Computed values

Formula  Space group  System  expt.  Method  Remark  Result
K4Cl3Br  R-3m  +3% biaxial strain in the (0001) plane  -  DFT (PBEsol)  -  reciprocal of the direction-averaged inverse hole effective mass 2.363 m_0; E(ε) − E(0) 4.178 meV atom⁻¹; mean biaxial stress (tension positive) 0.688 GPa
Ta4Co7Ge6  Im-3m  -  -  MACE-MPA-0 (machine-learned potential)  -  B_0 200 GPa
zirconium monotelluride  P-6m2  +0.75% biaxial strain in the (0001) plane  unstrained ZrTe (P-6m2): volume = 23.68 Å³/atom (diffraction)  DFT (PBE)  -  average volume per atom 24 A^3/atom
pyrite ferrous disulfide  Pa-3  -  -  DFT (PBEsol)  -  calculated VBM–CBM gap 0.3 eV
V3S2  R32  -  -  DFT-LDA  -  D(E) averaged from about 0.2 eV below to about 0.2 eV above E_F 1.123 states/eV per atom
CoCuSbAs  P3m1  -  -  DFT (PBE)  -  calculated VBM–CBM gap 0.0 eV
BiAsSe4  I41/a  -  -  DFT (PBE)  -  average volume per atom 28 A^3/atom
wurtzite CdO  P63mc  -  CdO (NaCl structure, Fm-3m): Debye temperature = 255 K (diffraction, neutral-atom scattering factors, X-ray Debye-Waller factors)  revPBE+D3(BJ)  doubtful  elastic tensor component C44 15.58 GPa; Poisson's ratio ν_H in the Hill approximation 0.430; isotropic aggregate V_P 4.165 km s⁻¹; S-wave velocity of the polycrystalline material 1.458 km s⁻¹; θ_D from elastic constants 192.7 K
fct PtFe  -  -  ordered moment = 2.8 μB (for Fe, by neutron diffraction, on a bulk sample)  DFT (PBEsol)  -  D(E) averaged from about 0.2 eV below to about 0.2 eV above E_F 0.678 states/eV per atom; mean magnitude of the group velocity on the Fermi surface 4.981 10⁵ m/s; spin polarisation near the Fermi level -40.68 %; maximum local spin moment 2.964 μ_B
Ni3Fe  R-3m  -2% uniaxial strain along [11-20]  unstrained Ni3Fe (Pm-3m): saturation moment per atom = 1.183 μB (magnetic induction)  DFT (PBEsol)  -  net magnetic moment μ 1.1 μ_B/atom
La2CoP2Se  P-6m2  -  -  DFT (PBEsol)  -  average volume per atom 30 A^3/atom
In3ScO6  R32  -  -  DFT (PBEsol)  doubtful  reciprocal of the direction-averaged inverse hole effective mass 1.997 m_0